Computed values

Q: What does GGA-PBEsol give for a (010)-oriented surface of ordered Sb₂Se₁.₅Te₁.₅ (space group C2/m) (8.3-Å-thick slab)?
A: The electron affinity is 4.16 eV.

Task: estimate the WC result for the (10-10) surface of Mg3Zn2CdTe6 (space group P31m) (20.1 Å film).
Answer: electron affinity 3.86 eV

Q: What does PBE+D3(BJ) give for a (11-20)-oriented surface of ordered Mg₀.₅Zn₀.₅O (space group P3m1) (6.6-Å-thick slab)?
A: The electron affinity is 3.58 eV.

Q: What does GGA-PBE give for a (001)-oriented surface of MgHf₂O₅ (space group Cmcm) (10.4-Å-thick slab)?
A: The electron affinity is 1.69 eV.

Task: estimate the DFT-LDA result for a 2D sheet of alpha-GeS (thickness of 3 layers).
Answer: electron affinity 3.72 eV
As measured, GeS (Pnma) has an electron affinity of 4.11 eV (photoemission ionisation energy minus band gap).

Task: estimate the HSE result for a (110)-oriented surface of GeSe₂ (space group I-42d) (15.0-Å-thick slab).
Answer: electron affinity 4.47 eV

Q: What does DFT-LDA give for a 2D sheet of ordered Mg₀.₅Zn₀.₅Cl₂ (space group C2/m) (thickness of 2 layers)?
A: The electron affinity is 3.31 eV.

Q: What does PBE0@PBE give for a 2D sheet of WSSe (space group P-3m1) (thickness of 3 layers) (remark: doubtful)?
A: The electron affinity is 3.02 eV.

Q: What does PBE0@PBE give for the (11-20) surface of Mg2PCl (space group P-6m2) (4.5 Å film)?
A: The electron affinity is 2.69 eV.

Task: estimate the GGA-PBE result for a (100)-oriented surface of ordered MgSn₀.₅Si₀.₅N₂ (space group I-4) (9.5-Å-thick slab).
Answer: electron affinity 5.30 eV

Q: What does GGA-PBEsol give for the (0001) surface of alpha-quartz BeF2 (space group P3121) (7.0 Å film)?
A: The electron affinity is 2.62 eV.

Q: What does HSE06@PBE give for a (11-20)-oriented surface of GaAl₂N₃ (space group P3m1) (6.2-Å-thick slab)?
A: The electron affinity is 3.22 eV.

Task: estimate the r²SCAN result for a sheet of As2Te3.
Answer: electron affinity 3.58 eV

Task: estimate the DFT-LDA result for a (11-20)-oriented surface of MnHgSeTe (space group P3m1) (4.4-Å-thick slab) (remark: not the ground state).
Answer: electron affinity 4.39 eV

Q: What does GGA-PBE give for a (11-20)-oriented surface of GaBP₂ (space group P3m1) (7.0-Å-thick slab)?
A: The electron affinity is 4.23 eV.

Q: What does r²SCAN give for V(Ir)⁰ (site 2 of 2) in a sheet of BiIr₂NbS₈ (calculated in a cell of 36 atoms)?
A: The electron affinity is 5.67 eV.

Q: What does BLYP give for a (11-20)-oriented surface of MgSnAs₂ (space group R3m) (4.3-Å-thick slab)?
A: The electron affinity is 3.90 eV.

Task: estimate the r²SCAN+rVV10 result for a sheet of Sn2PtS3Se3 (space group Cm) (2 layers) (remark: doubtful).
Answer: electron affinity 4.72 eV

Task: estimate the GGA-PBE result for a (010)-oriented surface of ordered Ge₀.₇₅Si₀.₂₅ (space group Imm2) (slab thickness 13.1 Å, H-passivated).
Answer: electron affinity 3.81 eV

Q: What does DFT-LDA give for a (11-20)-oriented surface of ordered Cd₀.₅Hg₀.₅Se (space group P3m1) (6.6-Å-thick slab)?
A: The electron affinity is 4.71 eV.

Q: What does TPSS give for the (10-10) surface of BaCl2 (space group P-62m) (20.8 Å film)?
A: The electron affinity is 2.07 eV.

Task: estimate the DFT-LDA result for the (11-20) surface of wurtzite ZnS (space group P63mc) (5.7 Å film).
Answer: electron affinity 3.76 eV
In the lab, ZnS (phase not stated) shows an electron affinity of 3.9 eV (300 K).

Q: What does GGA-PBE give for a (11-20)-oriented surface of ordered Cd₀.₂₅Zn₀.₇₅O (space group P3m1) (5.0-Å-thick slab)?
A: The electron affinity is 4.58 eV.

Q: What does HSE06@PBE give for a (010)-oriented surface of ordered Na₀.₅Li₀.₅SbSe₂ (space group Cm) (8.6-Å-thick slab)?
A: The electron affinity is 4.35 eV.